{"formula": "ordered SnTe0.75S0.25", "sg": "R3m", "xc": "r2SCAN+rVV10", "magnetic moment [μB per atom]": 0.00}
{"formula": "Cd4Al6O13", "sg": "I-43m", "xc": "DFT (r2SCAN)", "volume [Å³ per atom]": 14.2}
{"formula": "HfV4O6", "sg": "Pnma", "xc": "r2SCAN+U", "bulk modulus [GPa]": 174}
{"formula": "Rb3BO4", "sg": "P21/c", "case": "(11-2) surface", "xc": "DFT (r2SCAN)", "remark": "perhaps lowered by a distortion", "surface energy [J/m²]": 0.29}
{"formula": "ordered In0.75Al0.25Se", "sg": "I-42m", "xc": "r2SCAN+rVV10", "magnetic moment [μB per atom]": 0.00}
{"formula": "KSc2B2O2", "sg": "R-3m", "xc": "r2SCAN+rVV10", "volume [Å³ per atom]": 12.0}
{"formula": "LiZnCl3", "sg": "R-3", "xc": "hybrid DFT (HSE06)", "volume [Å³ per atom]": 19.8}
{"formula": "Na2Yb2Th5", "sg": "P-3m1", "xc": "r2SCAN+rVV10", "formation energy [eV per atom]": 0.06}
{"formula": "IrInSi3P4", "sg": "P1", "xc": "DFT (r2SCAN)", "formation energy [eV per atom]": -0.40}
{"formula": "SrSn3Nb8O24", "sg": "P1", "xc": "hybrid DFT (HSE06)", "calculated band gap with spin-orbit coupling [eV]": 2.65}
{"formula": "sulvanite-type Cu3TaS4", "xc": "DD-r2SCANH with spin-orbit coupling", "calculated band gap [eV]": 3.20, "experiment": "band gap 2.75 eV (powder, optical measurement)"}
{"formula": "type-I clathrate Ge", "sg": "Pm-3n", "xc": "hybrid DFT (HSE06)", "calculated least direct gap [eV]": 1.90, "calculated band gap with spin-orbit coupling [eV]": 1.85}